formula, space group, system, measured, functional, remark, result
Au₂AsPS₈, "P4̄, No. 81", -, -, MACE-MPA-0 (machine-learned potential), -, ΔHf 0.05 eV per atom
CsH, Pm-3m, -, -, LDA, without LO-TO splitting, highest-frequency Γ mode without LO–TO splitting 419 cm^-1
CrPt2Cd, P4/mmm, -, -, PET-OMat-S (machine-learned potential), -, ΔHf -0.25 eV per atom
Pb₃Sn₂Se₂Te₃, "R3̄m, No. 166", -, -, PET-OMat-S (machine-learned potential), without LO-TO splitting, highest-frequency Γ mode without LO–TO splitting 141 cm^-1
barium aluminum titanium oxide BaAl₂TiO₆, "P4/mmm, No. 123", keeping the BaAl₂HfO₆ lattice, -, PBEsol, -, hole effective mass mh* harmonically averaged over directions 1.734 m_0
Bi₂O₂Se, "I4/mmm, No. 139", applied [001]–[100] shear of +0.75%, "unstrained Bi2O2Se (I4/mmm): hole mass 2.41 m_e (single crystal, longitudinal, ARPES)", r2SCAN, doubtful, hole effective mass mh* harmonically averaged over directions 0.513 m_0
ordered Nb₂MoSi₁.₅Ge₀.₅, "Immm, No. 71", -, -, rev-vdW-DF2, doubtful: it includes the strain energy of another functional's geometry, total energy with respect to the Amm2-ordered phase -1.427 meV per atom
CuCdGaS3, Cc, P1 order with 71% unlike pairs, -, PBEsol, -, V/N 20.2 Å3/atom
C₄H₄BI₃N₂, "P1̄, No. 2", -, -, PET-MAD-S 1.6+D3(BJ) (machine-learned potential), without LO-TO splitting, highest-frequency Γ mode without LO–TO splitting 3225 cm^-1
intermetallic Sr₂AgSn, "P2₁/m, No. 11", -, -, HSE06, -, density of states within about 0.2 eV of the Fermi energy 0.547 states/eV per atom
intermetallic ScCu₂Zn, "Fm3̄m, No. 225", -, -, LDA, -, density of states within about 0.2 eV of the Fermi energy 0.611 states/eV per atom; mean magnitude of the group velocity on the Fermi surface 4.879 10⁵ m/s
rubidium potassium zinc selenide RbKZnSe, "F4̄3m, No. 216", -, -, r2SCAN, -, ΔHf -0.65 eV per atom
intermetallic Y₅ScPt₃Pd₃, "Imm2, No. 44", -, -, r2SCAN+SOC, -, V/N 20.6 Å3/atom
GeTe₃, "P2₁/m, No. 11", -, -, r2SCAN+rVV10, -, average distance from the Te site to its first coordination shell 2.972 Å
intermetallic Ru₄Co, "Immm, No. 71", -, -, PET-OMat-S (machine-learned potential), -, lowest optical phonon frequency at Γ (imaginary shown as negative) 122.8 cm^-1
intermetallic ScNi₂Al₅, "Immm, No. 71", -, -, PBEsol, -, density of states within about 0.2 eV of the Fermi energy 0.328 states/eV per atom
TiNbO4, I-4m2, -, -, r2SCAN, -, V/N 12.4 Å3/atom
zirconium platinum tin selenide ZrPtSnSe₆, "P3m1, No. 156", -, -, r2SCAN+rVV10, doubtful: the gap is so narrow that the bands may be inverted, average electron effective mass 0.43 m_0
zirconium arsenide Zr₃As, "I4̄, No. 82", keeping the Zr₃Sb lattice, -, r2SCAN, -, density of states within about 0.4 eV of the Fermi energy 0.779 states/eV per atom
ordered Hg₀.₆Zn₀.₄S, "I4̄m2, No. 119", -, -, MACE-MPA-0 (machine-learned potential), -, lowest optical phonon frequency at Γ (imaginary shown as negative) 18.37 cm^-1
FePt2Ga, I4/mmm, -, -, WC, -, ΔHf -0.39 eV per atom
MnAl5, P-62m, -, -, SevenNet-0 (machine-learned potential), -, VRH shear modulus G 28.86 GPa; Young's modulus (Voigt–Reuss–Hill average) 77.19 GPa; second-order elastic constant C11 117.7 GPa; second-order elastic constant C12 58.34 GPa; second-order elastic constant C13 61.03 GPa; second-order elastic constant C33 115.2 GPa
Ba3Ta2CrO9, P-3m1, +1% uniaxial strain along [0001], -, r2SCAN, -, V/N 13.4 Å3/atom
Sc3InN4, Pm-3m, +1% biaxial strain in the (001) plane, -, PBEsol, without LO-TO splitting, highest-frequency Γ mode without LO–TO splitting 541 cm^-1
PtCo4Al5, P4/m, -, -, rMGGAC, -, density of states within about 0.2 eV of the Fermi energy 0.348 states/eV per atom; spin polarization around the Fermi energy 33.58 %; largest atomic spin magnetic moment 0.725 μB
tantalum chromium carbide TaCr₂C₂, "R3̄m, No. 166", -, -, PBEsol+DMFT, -, max. long-lived d moment (PM state) 0.699 μB; largest equal-time local magnetic moment of any d shell 2.087 μB; quasiparticle mass renormalization 1.659
A15 V₃Si, "Pm3̄n, No. 223", "ε_[111] = +0.75%, uniaxial", -, LDA, -, density of states within about 0.2 eV of the Fermi energy 1.534 states/eV per atom
neptunium nickel silicide NpNi₂Si₂, "I4/mmm, No. 139", "(110)-plane biaxial strain: +2.25%, cell clamped out of plane", -, mBEEF, -, net magnetization 0.08 μ_B/atom
KTlO, C2/m, -3.6% uniaxial strain along [010], unstrained KTlO (C2/m): volume 23.41 Å³/atom (diffraction), PBEsol, -, V/N 22.5 Å3/atom
Sn₇SSe₅Te, "R3m, No. 160", -, -, PBEsol, -, theoretical band-gap energy 0.00 eV
cesium terbium fluoride Cs₃TbF₆, "Fm3̄m, No. 225", -, volume 23.53 Å³/atom (diffraction), PBEsol, -, V/N 24.3 Å3/atom
pyrite-type RuSe₂, -, -, "band gap 0.76 eV (single crystal, optical absorption)", HSE06, -, theoretical band-gap energy 1.27 eV